Benchmark for C9H7FO2S (P-1)

### Volume
| source | value | notes |
|---|---|---|
| r2SCAN+rVV10 | 10.21 Å³/atom | calculated |
| experiment | 11.14 Å³/atom | 293 K, diffraction |